First-principles data

Ag2Cu7 [P-31m], (11-20) surface, 4.6 Å film
functional: DFT (PBEsol)
theoretical energy gap: 0.0 eV

AuTi, (100) surface slab, ≈14 Å thick, Au → Pt substitution at the outermost Au sites
functional: hybrid DFT (HSE06)
theoretical energy gap: 0.0 eV

IrPSb [P21/c], (001) surface plane, slab thickness = 11.5 Å
functional: hybrid DFT (HSE06)
theoretical energy gap: 0.0 eV

LiNaO2 [P63/mmc], (11-20) surface plane, slab thickness = 4.9 Å
functional: hybrid DFT (HSE06)
theoretical energy gap: 3.5 eV

Rb3Li3Zn2CdS6 [F222]
functional: evGW0@r²SCAN
theoretical energy gap: 4.2 eV

AsCuMg [P3m1], (11-20) surface plane, slab thickness = 6.2 Å
functional: hybrid DFT (HSE06)
theoretical energy gap: 0.8 eV

hexagonal Ni3Sn, (10-10) surface plane, slab thickness = 9.1 Å
functional: DFT (PBEsol)
theoretical energy gap: 0.0 eV
experiment: bulk Ni3Sn (P63/mmc): band gap 0 eV (metallic, no gap)

Pb3S2Se [Immm], (001) surface plane, slab thickness = 12.7 Å
functional: hybrid DFT (HSE06)
theoretical energy gap: 1.7 eV

LaAlSi2 [P-3m1], (11-20) surface, 6.2 Å film
functional: DFT (r2SCAN)
theoretical energy gap: 0.0 eV

NbRuTa [Fmm2]
functional: hybrid DFT (HSE06)
theoretical energy gap: 0.0 eV

LaY2In [I-4m2], (100) surface, 4.8 Å film
functional: DFT (r2SCAN)
theoretical energy gap: 0.0 eV

Al2MnPd [P4/mmm]
functional: PBEsol+DMFT
theoretical energy gap: 0.0 eV

InMg3Zn2 [P4/mmm], (110) surface plane, slab thickness = 9.2 Å
functional: PBEsol+D3
theoretical energy gap: 0.0 eV

Ca2PSb2Sc2 [I4/mmm], (100) surface plane, slab thickness = 4.8 Å
functional: SG4
theoretical energy gap: 0.0 eV

CuK2Sb [Cmcm]
functional: hybrid DFT (HSE06)
theoretical energy gap: 1.8 eV

La2PdGa [P4/mmm], (110) surface, 5.1 Å film
functional: TASK
theoretical energy gap: 0.0 eV